When Heusler AlHfCu₂ [Fm3̄m, no. 225] is calculated with DFT (PBEsol), the cell parameter a is 6.138 Å. Experiment gives it a = 6.172 Å.
We ran r2SCAN meta-GGA on Hf6NiSb2 [P-62m] and found that its cell parameter a is 7.671 Å and its unit-cell parameter c is 3.618 Å. As measured, it has a = 7.64, c = 3.641 Å (polycrystal, powder XRD).
We ran r²SCAN+rVV10 on rock salt Al0.75Sc0.25N with Zn on 18.8% of the cation sites and compensating vacancies on 6.25% of the N sites (stress-free, one quasi-random Al27Sc12Zn9N45 cell) (remark: not checked against measurements) and found that its a-axis lattice constant is 4.226 Å.
We ran DFT (PBEsol) on layered hexagonal (held flat) AlN with La on 4.17% of the cation sites (stress-free, one quasi-random Al46La2N48 cell) (remark: not checked against measurements) and found that its a-axis lattice constant is 3.339 Å and its c lattice parameter is 4.242 Å.
When calcium- and titanium-codoped wurtzite AlN, with 8.33% and 8.33% of cation sites occupied, respectively (stress-free, one quasi-random Al40Ca4Ti4N48 cell) is calculated with r2SCAN meta-GGA (remark: not checked against measurements), the a-axis lattice constant is 3.184 Å and the c lattice parameter is 5.028 Å.
We ran r²SCAN+rVV10 on wurtzite-structure Al₀.₆₇Sc₀.₃₃N with 8.33% of its cation sites occupied by B ((0001) film at 0% biaxial strain, one quasi-random Al28Sc16B4N48 cell) (remark: not checked against measurements) and found that its a-axis lattice constant is 3.245 Å and its c lattice parameter is 4.920 Å.
We ran r²SCAN+rVV10 on magnesium- and titanium-codoped wurtzite GaN, with 8.33% and 8.33% of cation sites occupied, respectively ((0001) film at +2% biaxial strain, one quasi-random Ga40Mg4Ti4N48 cell) (remark: not checked against measurements) and found that its a-axis lattice constant is 3.268 Å and its c lattice parameter is 5.109 Å.
We ran DFT (PBEsol) on C-substituted Pca2₁ HfO₂, 6.25% of cation sites (stress-free, one quasi-random Hf30C2O64 cell) (remark: not checked against measurements) and found that its a-axis lattice constant is 5.223 Å, its b-axis lattice constant is 5.030 Å and its c lattice parameter is 5.044 Å.
We ran r2SCAN meta-GGA on GaAu₂ [Cmc2₁, no. 36] (axes a < c < b) and found that its cell parameter a is 3.366 Å, its cell length b is 17.844 Å and its unit-cell parameter c is 6.870 Å. Experiment gives it a = 3.199, b = 18.023, c = 6.999 Å (diffraction, on the paper's own axes).
We ran DFT (PBEsol) on La- and W-codoped o-HfO₂ (Pca2₁), La at 12.5% and W at 6.25% of the cation sublattice (stress-free, one quasi-random Hf26La4W2O64 cell) (remark: not checked against measurements) and found that its a-axis lattice constant is 5.312 Å, its b-axis lattice constant is 5.099 Å and its c lattice parameter is 5.120 Å.
We ran DFT (PBEsol) on polar orthorhombic (Pca21) Hf0.5Zr0.5O2 with Ga on 6.25% of the cation sites and compensating vacancies on 1.56% of the O sites ((111) film at +2% biaxial strain, one quasi-random Hf15Zr15Ga2O63 cell) (remark: not checked against measurements) and found that its a-axis lattice constant is 5.285 Å, its b-axis lattice constant is 5.054 Å and its c lattice parameter is 5.079 Å.
When Y- and Ta-codoped o-HfO₂ (Pca2₁), Y at 6.25% and Ta at 6.25% of the cation sublattice ((001) film at -2% biaxial strain, one quasi-random Hf28Y2Ta2O64 cell) is calculated with r2SCAN meta-GGA (remark: not checked against measurements), the a-axis lattice constant is 5.150 Å, the b-axis lattice constant is 4.941 Å and the c lattice parameter is 5.138 Å.
We ran DFT (PBEsol) on zinc blende AlN co-doped with 12.5% Ca and 12.5% Hf on the cation sites (stress-free, one quasi-random Al36Ca6Hf6N48 cell) (remark: not checked against measurements) and found that its a-axis lattice constant is 4.546 Å.
When rutile TiO₂ with 2 Ti replaced by Sc and 1 oxygen vacancy in a supercell of 8 formula units (lowest arrangement found, (101) film clamped to the lattice of IrO2, space group P1, the ideal rutile cell's axes) is calculated with r²SCAN+rVV10 (remark: not checked against measurements), the a-axis lattice constant is 4.637 Å, the b-axis length is 4.477 Å, the unit cell parameter c is 3.077 Å, the volume per f.u. is 31.87 Å^3 and the largest deviation of α, β or γ from 90° is 3.3 deg.
When zinc blende Zn0.67Mg0.33O with uncompensated vacancies on 2.08% of the O sites (stress-free, one quasi-random Zn32Mg16O47 cell) is calculated with DFT (PBEsol) (remark: not checked against measurements), the a-axis lattice constant is 4.538 Å.
When wurtzite ZnO with Mg on 16.7% of the cation sites ((0001) film at 0% biaxial strain, one quasi-random Zn40Mg8O48 cell) is calculated with r2SCAN meta-GGA (remark: not checked against measurements), the a-axis lattice constant is 3.241 Å and the c lattice parameter is 5.195 Å.
When HfO₂ (polar orthorhombic Pca2₁) doped with Ca on 3.12% of the cation sublattice and charge-balanced by vacancies on 1.56% of O sites ((001) film at 0% biaxial strain, one quasi-random Hf31CaO63 cell) is calculated with DFT-LDA (remark: not checked against measurements), the a-axis lattice constant is 5.185 Å, the b-axis lattice constant is 4.981 Å and the c lattice parameter is 5.017 Å.
We ran r²SCAN+rVV10 on polar o-Hf₀.₅Zr₀.₅O₂ co-doped with cation-site Al (12.5%) and anion-site F (6.25%) (stress-free, one quasi-random Hf14Zr14Al4O60F4 cell) (remark: not checked against measurements; a more distorted form of the stress-free polar phase is lower) and found that its a-axis lattice constant is 5.269 Å, its b-axis lattice constant is 4.990 Å and its c lattice parameter is 5.055 Å.
We ran RPBE on C [Fd3̄m, no. 227] (under a constant hydrostatic pressure of 8 GPa) and found that its cell parameter a is 3.566 Å. As measured, C (diamond, Fd-3m) at ambient pressure has a = 3.57 Å (experimental reference value).
When Hf₀.₅Zr₀.₅O₂ in the polar orthorhombic Pca2_1 structure with Gd replacing 6.25% and Ti replacing 3.12% of the cations, charge-balanced by vacancies on 1.56% of the O sites (stress-free, one quasi-random Zr15Hf14Gd2TiO63 cell) is calculated with r²SCAN+rVV10 (remark: not checked against measurements), the a-axis lattice constant is 5.252 Å, the b-axis lattice constant is 5.068 Å and the c lattice parameter is 5.094 Å.
When HfO₂ (polar orthorhombic Pca2₁) doped with Nd on 6.25% of the cation sublattice and charge-balanced by vacancies on 1.56% of O sites ((001) film at -2% biaxial strain, one quasi-random Hf30Nd2O63 cell) is calculated with DFT-LDA (remark: not checked against measurements), the a-axis lattice constant is 5.102 Å, the b-axis lattice constant is 4.900 Å and the c lattice parameter is 5.109 Å.
We ran r2SCAN meta-GGA on GaCaN [P4/nmm, no. 129] and found that its cell parameter a is 3.562 Å and its unit-cell parameter c is 7.506 Å. Measurements on it find a = 3.57, c = 7.558 Å (diffraction).
We ran r²SCAN+rVV10 on aluminum-doped Ga₀.₇₅Sc₀.₂₅N, rocksalt phase, doping level 8.33% of cation sites (stress-free, one quasi-random Ga32Sc12Al4N48 cell) and found that its a-axis lattice constant is 4.276 Å.
When Ce-substituted Pca2₁ HfO₂, 6.25% of cation sites ((111) film at +3% biaxial strain, one quasi-random Hf30Ce2O64 cell) is calculated with r2SCAN meta-GGA (remark: not checked against measurements), the a-axis lattice constant is 5.345 Å, the b-axis lattice constant is 5.130 Å and the c lattice parameter is 5.136 Å.